DFT results

When Sn2Fe3 (R-3m) is measured, the net moment is 1.26 μB/atom (roughly, at 5 K, by magnetometry, on a single crystal).
Q: What does r2SCAN give for kagome Sn2Fe3 [R-3m]?
A: The net spin moment is 1.47 Bohr magnetons per atom.

Task: estimate the r²SCAN0 result for double perovskite barium indium tantalate.
Answer: net spin moment 0.00 Bohr magnetons per atom

Q: What does the bands' velocities (r²SCAN, with PBEsol's spin-orbit correction) give for Pd5Hf [Cmmm]?
A: The plasma energy ħω_p calculated with r2SCAN, including any SOC shift is 4.15 eV.

Task: estimate the r2SCAN result for Cu5Zn8 [I-43m].
Answer: plasma frequency anisotropy ω_p,mid/ω_p,max along the principal axes 1, flat-surface solar absorptance 30 %, luminous transmittance in daylight (10 nm film) 17.1 %, plasmonic figure of merit −ε′/ε″ at 555 nm 0.47, reflectivity R(λ = 555 nm) 65 % and 555 nm reflectivity contrast between light polarizations 0 points